Simulation summary

Q: What does G₀W₀@r2SCAN give for LuAs2P3 in P21/m (gap: G0W0, wavelength: 1064, thickness: 500)?
A: The computed G0W0 band gap used for the scissor correction of the spectrum is 0.61 eV.

Q: What does G₀W₀@r2SCAN give for InSn2F5 in P-1 (gap: G0W0, wavelength: 589, thickness: 500)?
A: The computed G0W0 band gap used for the scissor correction of the spectrum is 4.76 eV.

Task: estimate the G₀W₀@r2SCAN result for Ba2TiSnO6 in P4mm.
Answer: computed G0W0 band gap used for the scissor correction of the spectrum 4.51 eV and computed QP gap at the G0W0 level 4.51 eV

Q: What does G₀W₀@r2SCAN give for NaAs in P21/c (gap: G0W0, wavelength: 589, thickness: 100)?
A: The computed G0W0 band gap used for the scissor correction of the spectrum is 1.42 eV.

Measurements on CaTiO3 (Pnma) find a band gap of 3.62 eV (orthorhombic perovskite, powder, 300 K, UV-vis diffuse reflectance).
Q: What does G₀W₀@r2SCAN give for orthorhombic perovskite CaTiO3 (gap: G0W0, wavelength: 589, thickness: 500)?
A: The computed G0W0 band gap used for the scissor correction of the spectrum is 4.24 eV.

Task: estimate the G₀W₀@r2SCAN result for LiSrP in P4/nmm (gap: G0W0, wavelength: 589, thickness: 100).
Answer: computed G0W0 band gap used for the scissor correction of the spectrum 1.94 eV

Q: What does G₀W₀@r2SCAN give for As8O11 in P1?
A: The computed G0W0 band gap used for the scissor correction of the spectrum is 3.59 eV and the computed QP gap at the G0W0 level is 3.59 eV.